{"formula": "Rh3Al", "sg": "Pm-3m", "xc": "HSEsol+SOC", "density of electronic states g(E) within roughly 0.2 eV on either side of the Fermi level [states/eV per atom]": 0.540, "mean carrier speed at the Fermi energy [10⁵ m/s]": 4.850}
{"formula": "Mo2PtNi", "sg": "Cmmm", "xc": "MACE-MPA-0 (machine-learned potential)", "remark": "without LO-TO splitting", "highest Γ-point phonon frequency [cm^-1]": 203}
{"formula": "Al6AsPS4", "sg": "C2/m", "xc": "PET-MAD-S 1.6 (machine-learned potential)", "remark": "without LO-TO splitting", "highest Γ-point phonon frequency [cm^-1]": 381}
{"formula": "VPb2Cl6", "sg": "C2/m", "xc": "LDA+U", "total magnetic moment per atom [μB/atom]": 0.33}
{"formula": "Nb2Pd", "sg": "Fmmm", "case": "+0.5% biaxial strain in the (100) plane", "xc": "HSE12s", "volume per atom [Å3/atom]": 16.6}
{"formula": "Zn2InNO2", "sg": "Cmc21", "xc": "PET-OMat-S (machine-learned potential)", "remark": "without LO-TO splitting", "highest Γ-point phonon frequency [cm^-1]": 571}
{"formula": "Ta3MoAs4", "sg": "C2", "xc": "HSE06", "density of electronic states g(E) within roughly 0.2 eV on either side of the Fermi level [states/eV per atom]": 0.373}
{"formula": "K2PdSe2", "sg": "Immm", "xc": "CHGNet 0.3.0 (machine-learned potential)", "volume per atom [Å3/atom]": 28.6}
{"formula": "Ga5AlN6", "sg": "Cmmm", "case": "-1% biaxial strain in the (001) plane", "xc": "MS-B86bl", "volume per atom [Å3/atom]": 9.3}
{"formula": "Ba2SrAs2", "sg": "P-3m1", "xc": "HSE06", "hole effective mass (harmonic mean over directions) [m_0]": 0.382, "ΔE_mix vs. P-3m1 Sr3As2 and P-3m1 Ba3As2 [meV/atom]": 31.86}
{"formula": "Ra2YMoO6", "sg": "Fm-3m", "xc": "r2SCAN-L", "density of electronic states g(E) within roughly 0.2 eV on either side of the Fermi level [states/eV per atom]": 0.414}
{"formula": "Cs2ScInBr6", "sg": "R-3", "xc": "optPBE-vdW", "calculated min. direct gap [eV]": 2.372}
{"formula": "ordered AlAs0.4Sb0.6", "sg": "R3m", "xc": "evGW@r2SCAN", "calculated min. direct gap [eV]": 1.741}
{"formula": "ScYN2", "sg": "Pmmn", "xc": "r2SCAN+rVV10", "remark": "doubtful: it includes the strain energy of another functional's geometry", "E_form [eV per atom]": -2.14}
{"formula": "TiMoSi", "sg": "P-62m", "xc": "PET-OMat-S (machine-learned potential)", "remark": "without LO-TO splitting", "highest Γ-point phonon frequency [cm^-1]": 439}
{"formula": "LuAuO2", "sg": "P63/mmc", "xc": "SevenNet-l3i5 (machine-learned potential)", "G_VRH [GPa]": 28.35, "Young's modulus E in the Hill approximation [GPa]": 78.89, "elastic stiffness c11 [GPa]": 164.9, "elastic stiffness c12 [GPa]": 71.27, "elastic stiffness c13 [GPa]": 100.2, "elastic stiffness c33 [GPa]": 262.6}
{"formula": "ordered Mg0.25Hg0.75Te", "sg": "I-42m", "xc": "GGA-PBEsol", "remark": "doubtful: the gap is so narrow that the bands may be crossed or inverted", "calculated min. direct gap [eV]": 0.077}
{"formula": "Sn2SeTe", "sg": "R-3m", "xc": "N12", "volume per atom [Å3/atom]": 29.0}
{"formula": "rutile GeO2", "case": "+2% uniaxial strain along [001], other dimensions held", "measured": "unstrained GeO2 (rutile, P42/mnm): band gap 4.68 eV (10 K, optical absorption)", "xc": "QSGW", "calculated Eg [eV]": 4.81}
{"formula": "NbWS4", "sg": "P2/m", "xc": "r2SCAN+D3(BJ)", "remark": "doubtful: the cell and its end members may not have kept one structure", "ΔE_mix vs. P-3m1 NbS2 and P-3m1 WS2 [meV/atom]": 1.070}
{"formula": "BaIrGe3", "sg": "I4mm", "xc": "GGA-PBEsol", "E_form [eV per atom]": -0.58}
{"formula": "ordered Sr0.8Ba0.2O", "sg": "I4/mmm", "xc": "GGA-PBEsol", "volume per atom [Å3/atom]": 17.7}
{"formula": "CsTcF6", "sg": "Fm-3m", "xc": "GGA-PBEsol", "ν (Hill average)": 0.353}
{"formula": "Cs5AuBr4", "sg": "I4/mmm", "xc": "r²SCAN", "cell parameter a [Å]": 5.168, "lattice parameter c [Å]": 36.55, "D_calc [g/cm3]": 4.018, "mean NN distance [Å]": 3.651}